Calculated properties

Ga2Al4N3As3 (space group P3m1) by optB88-vdW => average volume per atom 17.0 A^3/atom
TaVIr2 (space group I-4m2) by PET-OMat-S (machine-learned potential) => average volume per atom 15.1 A^3/atom
In3BP2As2 (space group Amm2) by PBEsol => average volume per atom 22.8 A^3/atom
MgTi2Zr (space group P4mm) by PBEsol => average volume per atom 19.3 A^3/atom
TiSiC2 (space group R3m), +1% uniaxial strain along [0001] by PBEsol => average volume per atom 11.6 A^3/atom
Ti3Mn2Fe (space group P4/mmm), -1.5% biaxial strain in the (001) plane by r²SCAN (remark: doubtful) => average volume per atom 13.2 A^3/atom
Pt3Si (space group I4/mcm) by PET-OMAD-S (machine-learned potential) => average volume per atom 14.5 A^3/atom
Au3CoNi2O6 (space group C2/m) by HISS (remark: not the ground state; doubtful) => average volume per atom 11.2 A^3/atom
MnCu2Al Heusler alloy (space group Fm-3m) by HSE06 => average volume per atom 13.6 A^3/atom; vs experiment: volume 13.17 Å³/atom (diffraction)
Sr2Sc (space group R-3m) by r2SCAN+SOC => average volume per atom 42.3 A^3/atom
PbSiGe2 (space group C2/m), +1% uniaxial strain along [010] by HSEsol => average volume per atom 25.4 A^3/atom
YPd2Sn (space group Fm-3m) by r²SCAN => average volume per atom 19.2 A^3/atom; vs experiment: volume 18.81 Å³/atom (diffraction)
ScGa2 (space group P6/mmm) by HSE12s => average volume per atom 17.7 A^3/atom; vs experiment: ScGa2 (Imma): volume 18.06 Å³/atom (diffraction)
Ti3Si4C7 (space group R3m) by HSE06 => average volume per atom 11.4 A^3/atom
VN2S6 (space group R3), +0.75% biaxial strain in the (0001) plane by HSE06+D3(BJ) => average volume per atom 16.6 A^3/atom
CuIn2 (space group P4/mmm) by r²SCAN => average volume per atom 21.1 A^3/atom